Calculated properties

| crystal | space group | case | method | result | lab value |
|---|---|---|---|---|---|
| BaSi2 | P4332 | - | PBEsol | lattice constant a 6.663 Å | a = 6.715 Å (cubic SrSi2 type, metastable phase) |
| Co2FeAl | Fm-3m | Pd substituting for Co, 1 in 16 | PBEsol | lattice constant a 5.660 Å; mean distance from the doped site to its 8 nearest neighbours 2.517 Å; change in volume per atom 1.788 % | - |
| A15 Nb3Rh | - | - | r2SCAN | lattice constant a 5.148 Å | a = 5.132 Å |
| monoclinic HfTi2CrC4 | C2/m | - | r2SCAN | lattice constant a 10.22 Å; lattice constant b 3.117 Å; lattice constant c 5.320 Å; density 7.437 g/cm³; mean distance to the nearest neighbour 2.148 Å; β of the conventional cell 99.68 ° | - |
| SiS2 | P21/c | - | r2SCAN+D3(BJ) | lattice constant a 6.194 Å; lattice constant b 7.798 Å; lattice constant c 5.841 Å; density 2.237 g/cm³; mean distance to the nearest neighbour 2.128 Å; β of the conventional cell 104.0 ° | SiS2 (orthorhombic, Ibam): density = 2.02 g/cm³ |
| trigonal Cd4Hg2S5Se | P3m1 | Bi-on-Hg substitution (next to 1 S and 3 Se), 1 in 6 | r2SCAN | lattice constant a 4.207 Å; lattice constant c 20.99 Å; mean distance from the doped site to its 4 nearest neighbours 2.806 Å; change in volume per atom 2.105 % | - |
| cubic TaNbMoRh | F-43m | Ir-on-Rh substitution, 1 in 8 | r2SCAN | lattice constant a 6.382 Å; mean distance from the doped site to its 8 nearest neighbours 2.764 Å; change in volume per atom 0.040 % | - |
| Mo4S3Te5 | Cm | - | r2SCAN+rVV10 | lattice constant a 28.02 Å; lattice constant b 3.400 Å; lattice constant c 5.881 Å; density 6.776 g/cm³; mean distance to the nearest neighbour 2.545 Å; β of the conventional cell 102.0 ° | - |
| monoclinic AuSb3Se3 | P2_1/m | Bi-on-Sb substitution (next to 2 Au and 3 Se), 1 in 12 | r2SCAN | lattice constant a 8.198 Å; lattice constant b 3.994 Å; lattice constant c 11.48 Å; mean distance from the doped site to its 5 nearest neighbours 2.884 Å; change in volume per atom 0.795 % | - |
| SrCuScN | P4/nmm | - | r2SCAN | lattice constant a 3.866 Å; lattice constant c 10.52 Å; density 4.436 g/cm³; mean distance to the nearest neighbour 2.306 Å; mean distance from Sc to its nearest neighbour 1.941 Å | - |
| rhombohedral Mg2Co3CuO8 | R3m | Rh-on-Co substitution, 1 in 6 | r2SCAN | lattice constant a 5.754 Å; lattice constant c 14.31 Å; mean distance from the doped site to its 6 nearest neighbours 2.001 Å; change in volume per atom 2.253 % | - |
| tetragonal AgAuGa2Se4 | I-4 | Cd-on-Ag substitution, 1 in 5 | r2SCAN | lattice constant a 5.969 Å; lattice constant c 11.24 Å; mean distance from the doped site to its 4 nearest neighbours 2.677 Å; change in volume per atom 1.422 % | - |
| Ni6AgIn4Bi | Imm2 | Co substituting for Ni (site 1 of 2), 1 in 18 | r2SCAN | lattice constant a 5.210 Å; lattice constant b 8.755 Å; lattice constant c 9.004 Å; mean distance from the doped site to its 10 nearest neighbours 2.620 Å; change in volume per atom -0.085 % | - |
| tetragonal MgLa2Al | P4/mmm | - | r2SCAN | lattice constant a 3.847 Å; lattice constant c 8.010 Å | - |
| rhombohedral Na2TlSbI6 | R3 | - | r2SCAN | lattice constant a 8.054 Å; lattice constant c 22.25 Å | - |
| Ba2AgIn7 | C222 | Mg substituting for In (site 1 of 5), 1 in 21 | r2SCAN | lattice constant a 6.955 Å; lattice constant b 6.965 Å; lattice constant c 12.09 Å; mean distance from the doped site to its 4 nearest neighbours 2.863 Å; change in volume per atom -0.107 % | - |
| hexagonal Ba5Ga5Sn | P-6m2 | Pb-on-Sn substitution, 1 in 4 | r2SCAN | lattice constant a 6.001 Å; lattice constant c 11.01 Å; mean distance from the doped site to its 5 nearest neighbours 3.542 Å; change in volume per atom 0.139 % | - |
| HfNbMo2N4 | P3m1 | W substituting for Nb, 1 in 4 | r2SCAN | lattice constant a 2.961 Å; lattice constant c 11.09 Å; mean distance from the doped site to its 6 nearest neighbours 2.162 Å; change in volume per atom -0.368 % | - |
| monoclinic MgSn4Se5 | C2/m | - | r2SCAN | lattice constant a 7.245 Å; lattice constant b 4.185 Å; lattice constant c 17.37 Å | - |
| Ca2IrNi4Sb3 | C222 | Fe substituting for Ni (site 3 of 3), 1 in 12 | r2SCAN | lattice constant a 5.992 Å; lattice constant b 5.966 Å; lattice constant c 10.40 Å; mean distance from the doped site to its 5 nearest neighbours 2.509 Å; change in volume per atom 1.012 % | - |
| MoP | P3m1 | Au substituting for Mo, 1 in 18 | r2SCAN | lattice constant a 3.251 Å; lattice constant c 3.190 Å; mean distance from the doped site to its 6 nearest neighbours 2.552 Å; change in volume per atom 1.272 % | - |
| AgTlS2 | C2/m | - | PBEsol | lattice constant a 6.680 Å; lattice constant b 3.845 Å; lattice constant c 6.593 Å; density 7.855 g/cm³; mean distance to the nearest neighbour 2.661 Å; mean distance from Ag to its 6 nearest neighbours 2.640 Å | - |
| Al2NP | R3m | O substituting for P, 1 in 7 | r2SCAN+D3(BJ) | lattice constant a 3.369 Å; lattice constant c 17.52 Å; mean distance from the doped site to its 4 nearest neighbours 2.070 Å; change in volume per atom -3.307 % | - |
| monoclinic RbBS3 | P2_1/c | Cs-on-Rb substitution, 1 in 8 | HSE06 | lattice constant a 7.263 Å; lattice constant b 12.08 Å; lattice constant c 5.846 Å; mean distance from the doped site to its 11 nearest neighbours 3.693 Å; change in volume per atom 1.101 % | - |